Computed values

1. Cs2Na2MgZnO4 [C2]: rev-vdW-DF2+U (remark: doubtful) m_h* (harmonic average over directions) 2.724 mₑ
2. Al2B4AsP5 [Cm]: r2SCAN+rVV10 cell volume per atom 14.7 Å^3/atom
3. cesium sodium yttrium chloride (CsNa2YCl6) [R3]: PBEsol mass density 2.738 g cm⁻³, avg. NN distance r_NN 2.731 Å, lattice constant a 7.161 Å, cell length c 19.69 Å, average Cs-site bond length (6 nearest neighbors) 3.462 Å
4. yttrium rhodium nickel boride (YRh2NiB) [P4/mmm]: r2SCAN lowest ω_opt(Γ) (< 0 if imaginary) 92.75 cm-1
5. In2AlP2As [I-4m2], -0.8% biaxial strain parallel to (001): LDA cell volume per atom 24.0 Å^3/atom
6. Mg2Zn3S4Se [Imm2]: r2SCAN electron band mass 0.21 mₑ
7. Sr5MgO6 [C2/m]: RS-DDH computed minimum direct band gap 6.007 eV
8. BaPdZn2 [R-3m], +2.4% biaxial strain in the (0001) plane: LDA cell volume per atom 23.1 Å^3/atom
9. ScCuS2 [R-3m]: HSE06 computed minimum direct band gap 3.180 eV [experiment: ScCuS2 (P3m1): smallest direct gap 2.3 eV (optical absorption)]
10. potassium cadmium arsenide (K4CdAs2) [R-3m]: PBEsol Θ_D (elastic) 170.5 K
11. Sn3Ge8Pb [P3m1], -2.25% biaxial strain parallel to (11-20): r2SCAN+rVV10 strain energy E_s 11.63 meV/atom, mean biaxial stress (tension positive) -2.981 GPa
12. cobalt tungsten silicide (Co2WSi3) [P-4m2]: HSE06 elastic constant C13 149.4 GPa, elastic constant C33 389.3 GPa, elastic constant C44 102.8 GPa, VRH Poisson's ratio 0.280, aggregate compressional wave velocity V_P 6.855 km/s, polycrystalline transverse sound velocity 3.791 km/s